Computed values

## KNb3O8 [Pmmn, orthorhombic]
HSE06 results
calculated Eg^dir: 4.42 eV
calculated SOC-corrected band gap: 4.19 eV
ρ_calc: 3.96 g/cm3
E_hull (compound itself excluded from the hull): -9 meV per atom
expt.: KNb3O8 (Cmcm): band gap = 3.7 eV (powder)

## CaRh3C [Pm-3m, cubic], (211) surface plane
r2SCAN results
specific surface energy: 1.90 J m-2

## SrSnGeO5 [C2/c, monoclinic]
r²SCANh results
ion-clamped dielectric constant: 3.32
frequency of the lowest-lying optic mode at the zone centre: 57 cm⁻¹
highest zone-centre vibrational frequency including the LO shift: 858 cm⁻¹

## Fe2Pd5 [C2/c, monoclinic]
r2SCAN results
mean atomic volume: 14.4 Å^3/atom